Within DFT-PBE, Mg3Cr2Si (Fd-3m, No. 227) is found to have an E_form of 0.09 eV atom⁻¹.
Within DFT-r2SCAN, HfTaW (Imma, No. 74) (remark: doubtful: it includes the strain energy of another functional's geometry) is found to have an E_form of -0.07 eV atom⁻¹.
Y3TaO7 (Cmmm, No. 65) was studied in DFT-PBE, where its E_form equals -3.39 eV atom⁻¹.
Within PBE+U, Na2AgMnO3 (P4_2/mnm, No. 136) is found to have an E_form of -1.45 eV atom⁻¹.
Within PBE+U, Y2CrSbO7 (Imma, No. 74) is found to have an E_form of -3.05 eV atom⁻¹.
Within DFT-r2SCAN, ScTa2V (Pmm2, No. 25) (remark: doubtful: it includes the strain energy of another functional's geometry) is found to have an E_form of 0.27 eV atom⁻¹.
Within DFT-PBEsol, ScInTe2H2 (Pmm2, No. 25) is found to have an E_form of -0.37 eV atom⁻¹.
Within DFT-PBE, Tb3Fe2Cd (Fd-3m, No. 227) is found to have an E_form of 0.05 eV atom⁻¹.
In experiments on RuAl (Pm-3m), the formation enthalpy is -109 kJ/mol (calorimetry). Within DFT-PBE, CsCl-type RuAl is found to have an E_form of -0.64 eV atom⁻¹.
CuZnInSb2 (Pmmm, No. 47) was studied in DFT (LDA) (remark: doubtful: it includes the strain energy of another functional's geometry), where its E_form equals 0.28 eV atom⁻¹.
Within DFT-r2SCAN, BiNiO3 (R3c, No. 161) (spins ferromagnetic) (remark: doubtful: it includes the strain energy of another functional's geometry) is found to have an E_form of -1.13 eV atom⁻¹.
Within DFT-PBE, FeCo2 (P-3m1, No. 164) (remark: doubtful: it includes the strain energy of another functional's geometry) is found to have an E_form of 0.06 eV atom⁻¹.
Within DFT-PBE, Pb2HfTiO6 (P4mm, No. 99) (started as Cm) is found to have an E_form of -2.46 eV atom⁻¹.
Within PW91, WMoO6 (P4mm, No. 99) is found to have an E_form of -2.10 eV atom⁻¹.
CsRbI8 (Pc, No. 7) was studied in PET-MAD-S 1.6 (machine-learned potential), where its E_form equals -0.95 eV atom⁻¹.
Li4FeF7 (F-43m) was studied in DFT-r2SCAN (remark: doubtful: it includes the strain energy of another functional's geometry), where its E_form equals -2.92 eV atom⁻¹.